Computed values

Crystal, Symmetry, System, Theory, Remark, Result, observed
rock-salt BaSe, Fm-3m, -, optB88-vdW, -, theoretical smallest direct gap 2.352 eV, "smallest direct gap 3.66 eV (NaCl type, single crystal, 2 K, direct gap at X point)"
hexagonal close-packed Rb, -, -, SevenNet-0 (machine-learned potential), doubtful: the result may have an error that comes from the set-up or the analysis, E − E_bcc 0.00 meV atom⁻¹, -
WHfC2, P-6m2, -, DFT (PBEsol), -, ΔHf -0.2 eV atom⁻¹, -
B3 BeTe, -, -, GLLB-SC, -, theoretical smallest direct gap 4.862 eV, smallest direct gap 4.2 eV
HfPtSi, F-43m, -, vdW-DF-C09, -, compression modulus 183 GPa, -
LiBaF3, Pm-3m, -, GW (G0W0 from PBE), -, theoretical smallest direct gap 9.881 eV, band gap 9.8 eV
CaF2, Fm-3m, at 5 gigapascals, RPBE, -, volume per atom 14 Å^3/atom, CaF2 (Fm-3m) at ambient pressure: volume 13.59 Å³/atom (diffraction)
rock-salt SnP, -, -, DFT (PBEsol), -, EPC constant λ 0.452; electronic mean free path at T = 300 K 12.99 nm, -
TlBiS2, R-3m, at 6 GPa, DFT (PBEsol), -, volume strain εV -9.594 %, -
NaAlGa, P4/nmm, -, PET-MAD-S 1.6 (machine-learned potential), -, ΔHf -0.1 eV atom⁻¹, -
Sr3MgO4, Pm-3m, -, rigid-ion Morse (force field), -, compression modulus 84 GPa, -
YTiSn, P4/nmm, with the lattice vectors of YTiGe, DFT (PBEsol), -, ρ0λ along c 41.51 10⁻¹⁶ Ω m², -
SrSi, Cmcm, -, DFT (PBEsol), -, density 3.594 g/cm^3; average nearest-neighbor distance ⟨dNN⟩ 2.843 Å; unit-cell parameter a 4.743 Å; cell parameter along the b axis 11.27 Å; c lattice constant 4.003 Å; mean bond length between the Sr site and its 15 nearest neighbours 3.612 Å, "density 3.47 g/cm³ (CrB type (CaSi isotype), single crystal, X-ray density), a = 4.826, b = 11.337, c = 4.052 Å (on the paper's own axes)"
Ir2RhPt, I4/mmm, -, DFT (PBEsol), -, theoretical electronic band gap 0.0 eV, -
zinc-blende AlP, F-43m, +2% uniaxial strain along [111], LAK, -, volume per atom 21 Å^3/atom, -
ScTiN2, P4/nmm, "SL with (m, n) = (2, 2)", DFT (PBEsol), -, room-temperature resistivity 39 μΩ cm, -
B3 AlAs, -, +3% [001] uniaxial strain, PBE0, -, theoretical electronic band gap 2.7 eV, unstrained AlAs (F-43m): band gap 2.13 eV (indirect)
NbZn2, Fd-3m, -, r2SCAN meta-GGA, -, compression modulus 156 GPa, -
InBP2, R3m, -, DFT (PBEsol), -, DOS within ~0.2 eV of EF 0.100 states/eV per atom; modulus of rigidity (Hill average) 42.70 GPa; E_Hill 110.0 GPa; second-order elastic constant C11 119.8 GPa; second-order elastic constant C12 48.21 GPa; second-order elastic constant C13 60.47 GPa, -
RbO3Br, R3m, -1% (0001) biaxial strain, r2SCAN meta-GGA, -, theoretical smallest direct gap 4.212 eV, -
CaCrO4, I41/amd, -, DFT (PBEsol), -, volume per atom 14 Å^3/atom, volume 13.89 Å³/atom (diffraction)
rutile SnO2, P42/mnm, -1% (001) biaxial strain, DFT (PBEsol), -, volume per atom 12 Å^3/atom, unstrained SnO2 (P42/mnm): volume 11.92 Å³/atom (diffraction)
chalcopyrite AgAlS2, I-42d, -, DFT (PBEsol), -, modulus of rigidity (Hill average) 21.17 GPa; E_Hill 58.02 GPa; second-order elastic constant C11 95.50 GPa; second-order elastic constant C12 66.20 GPa; second-order elastic constant C13 65.10 GPa; second-order elastic constant C33 88.61 GPa, -
rhombohedral Sb, R-3m, at 0.5 GPa, PET-OMat-S (machine-learned potential), -, volume per atom 32 Å^3/atom, "Sb (R-3m) at ambient pressure: volume 30.21 Å³/atom (299 K, diffraction)"